Simulation summary

Crystal	Symmetry	Case	experimental value	Functional	Remark	Result
InAlPSb	P3m1	-	-	PET-MAD-S 1.6 (machine-learned potential)	-	bulk modulus B0 57 GPa
Sr2ZrTiO6	P4/mmm, #123	at 6 GPa	-	CHGNet 0.3.0+D3(BJ) (machine-learned potential)	-	volume per atom 13 Å³ per atom
ZrSSe	P63mc	at 1 GPa	-	rev-vdW-DF2	-	volume per atom 23 Å³ per atom
Sr2SiCO6	R32, #155	+2% biaxial strain in the (0001) plane	-	GGA-PBE	-	computed direct band gap 3.356 eV
SnGeSeTe	R3m	-	-	GGA-PBE	-	lowest q = 0 optical phonon frequency ν_opt (minus sign if imaginary) 58.03 cm-1
Hf4Cr2BN	P-3m1, #164	-	-	GGA-PBE	-	DOS within ~0.2 eV of EF 0.874 states/eV per atom; spin polarization ratio near the Fermi energy 6.04 %; maximum local spin moment 2.389 μB
ZrHfSe4	P-4m2, #115	-	-	PW91	-	volume per atom 24 Å³ per atom
δ′-Ti2N	I41/amd	-	volume = 12.58 Å³/atom (diffraction)	GFN1-xTB (tight binding)	-	volume per atom 12 Å³ per atom
Ta2Nb2AsP3	Pmm2	-2.4% uniaxial strain along [100]	-	GGA-PBEsol	doubtful: the k-mesh, or the interpolation on it, may be too coarse	DOS within ~0.2 eV of EF 0.123 states/eV per atom
Sc2O2Se	I4/mmm, #139	-	-	GGA-PBE	-	unit cell dimension a 3.627 Å; c 11.39 Å; crystal density 4.450 g/cm³; average nearest-neighbor distance 2.294 Å
PbFI	-	2D form, +1.5% biaxial strain in its plane	-	GGA-PBEsol	-	strain energy per atom 1.696 meV atom⁻¹; average in-plane stress (tensile positive) 0.843 N/m
InGaAs2	Cm, #8	-	Ga0.5In0.5As (alloy): band gap = 0.8 eV (polycrystal, 100 K, direct, n = 5e16 to 2.5e18 cm-3, photoconductivity)	r2SCAN meta-GGA	-	computed bandgap energy 0.4 eV
In3GaTeSe3	P3m1, #156	+1% uniaxial strain along [11-20]	-	PBE0	-	computed bandgap energy 1.6 eV
Pb4SiC3	P3m1	at 4 GPa	-	DFT-LDA	-	volume per atom 18 Å³ per atom
InGa3P2As2	Amm2, #38	-	-	PET-OMat-S (machine-learned potential)	-	formation enthalpy -0.3 eV atom⁻¹
Nb2TiMoO8	Cm, #8	-	-	DFT-LDA	not the ground state	DOS within ~0.4 eV of EF 0.453 states/eV per atom; maximum local spin moment 0.000 μB